Relaxed structures from a DFT study of Pt on B's site in BN (P63/mmc)

They can include metastable forms and reference structures, such as a clean host or a free molecule. Learned potentials proposed many of the starting structures, and made any amorphous part.

A periodic cell (B47N48Pt, charge -2, atomic moments summing to 0.8 μB), relaxed in r2SCAN+rVV10 with forces of up to 0.21 eV/Å left:
96
Lattice="3.7508 -6.4965 6.5286 -7.5016 0 6.5286 -5.001 -8.662 0" pbc="T T T"
B -1.269 -0.698 1.428
B -3.732 -9.374 1.54
N -2.515 -1.451 1.531
N 0.002 -1.448 1.481
B -2.494 -7.233 1.65
B -1.258 -5.052 1.642
N -3.747 -3.589 1.555
N -1.25 -3.606 1.592
B -2.505 -2.88 1.564
B -0.003 -2.872 1.56
N -3.654 -7.99 1.668
N -2.491 -5.769 1.693
N -5.004 -5.665 1.712
B -3.765 -5.046 1.654
Pt -5.25 -7.38 2.961
B -6.262 -7.941 4.797
B -3.745 -12.272 4.898
N -4.995 -11.555 4.931
N -2.496 -11.549 4.887
B -2.501 -10.106 4.906
N -8.75 -9.382 4.931
N -1.246 -9.381 4.873
B -3.739 -7.942 4.931
B -1.243 -7.937 4.875
N -2.484 -7.214 4.912
N 0.009 -7.215 4.859
B -4.998 -5.765 4.947
B -2.492 -5.773 4.906
B 0.01 -5.771 4.871
N -1.241 -5.052 4.894
N 1.257 -5.051 4.86
N -3.739 -5.047 4.928
B -6.25 -3.611 4.913
B -3.746 -3.61 4.911
B -1.245 -3.61 4.918
N -4.998 -2.886 4.894
N -2.497 -2.894 4.933
B -4.994 -1.439 4.899
B -7.494 -10.108 4.966
B -5.009 -10.11 4.978
N -6.256 -9.409 5.027
N -3.747 -9.394 4.962
B -8.755 -7.93 4.979
N -7.529 -7.208 5.042
B -7.511 -5.779 4.996
N -6.258 -5.045 4.979
N -4.984 -7.21 5.108
N -2.575 -14.47 7.763
B -3.748 -13.736 7.984
N -3.761 -12.264 8.046
N -6.255 -12.271 8.139
B -7.498 -11.551 8.142
B -4.992 -11.554 8.109
B -2.489 -11.537 8.099
N -9.981 -10.13 8.05
N -7.494 -10.11 8.141
N -5.002 -10.102 8.138
N -2.514 -10.076 8.056
B -8.744 -9.386 8.102
B -6.246 -9.385 8.141
B -3.755 -9.373 8.106
B -1.253 -9.378 8.086
N -8.719 -7.945 8.113
N -3.756 -7.929 8.145
N -1.26 -7.933 8.116
B -7.49 -7.219 8.138
B -2.504 -7.215 8.142
B -0.005 -7.215 8.089
N -0.028 -5.774 8.092
B -1.258 -5.054 8.14
N -6.25 -3.608 8.131
N -3.746 -3.617 8.142
B -4.995 -2.893 8.104
N -6.241 -7.94 8.158
B -5.002 -7.213 8.157
N -7.497 -5.773 8.167
N -5.006 -5.771 8.164
N -2.511 -5.774 8.163
B -3.755 -5.055 8.162
B -6.257 -5.047 8.157
B -7.504 -14.431 11.437
N -8.748 -13.71 11.38
B -8.749 -12.272 11.421
N -7.501 -11.543 11.418
B -7.5 -10.102 11.407
B -4.999 -10.102 11.428
N -6.248 -9.378 11.394
N -3.748 -9.38 11.411
B -6.243 -7.935 11.386
B -3.745 -7.936 11.403
N -4.995 -7.216 11.379
N -2.497 -7.216 11.409
B -4.992 -5.77 11.421
N -6.259 -13.708 11.468
B -6.254 -12.267 11.461
N -5.006 -11.54 11.479
